DFT results

| formula | space group | system | theory | result | lab value |
|---|---|---|---|---|---|
| cubic strontium difluoride | - | - | PET-OMAD-S (machine-learned potential) | Poisson's ratio (Hill average) 0.293; longitudinal speed of sound in a polycrystal 5.267 km/s; transverse speed of sound in a polycrystal 2.848 km/s; elastic Debye temperature 376.4 K | Poisson's ratio = 0.29 (cubic, polycrystal, 293 K), longitudinal speed of sound = 5.248 km/s (fluorite, 295 K, Hill average of single-crystal constants, ultrasonic pulse), transverse speed of sound = 2.857 km/s (fluorite, 298 K, Hill average of single-crystal constants, ultrasonic pulse), Debye temperature = 380 K |
| NaHF2 | R-3m | - | GGA-PBEsol | energy of formation -2.29 eV/atom | formation enthalpy = -920.5 kJ/mol (298.15 K, evaluated thermochemical table) |
| BaLi5 | P6/mmm | - | DFT-LDA | elastic constant C33 18.20 GPa; elastic constant C44 3.15 GPa; Poisson's ratio (Hill average) 0.358; longitudinal speed of sound in a polycrystal 3.261 km/s; transverse speed of sound in a polycrystal 1.532 km/s; elastic Debye temperature 171.8 K | - |
| ZrWTi<sub>2</sub>Si<sub>4</sub> | I-4m2 | - | GGA-PBEsol | elastic constant C33 338.1 GPa; elastic constant C44 6.41 GPa; Poisson's ratio (Hill average) 0.382 | - |
| Ta2RuCu | P4mm | - | PET-OMAD-S (machine-learned potential) | volume 15.1 Å³/atom | - |
| Al<sub>2</sub>GaN<sub>3</sub> | I4/mmm | - | rev-vdW-DF2 | hole mass (harmonic mean over directions) 0.729 m_e | - |
| defect chalcopyrite cadmium gallium sulfide | - | at 6 gigapascals | TASK | calculated band gap 3.91 eV | CdGa2S4 (defect chalcopyrite, I-4) at ambient pressure: band gap = 3.44 eV (298 K) |
| carbon | Fd-3m | ε<sub>biax</sub> = -2% in the (001) plane | GGA-PBEsol | volume 5.4 Å³/atom | unstrained C (Fd-3m): volume = 5.67 Å³/atom (293 K, diffraction) |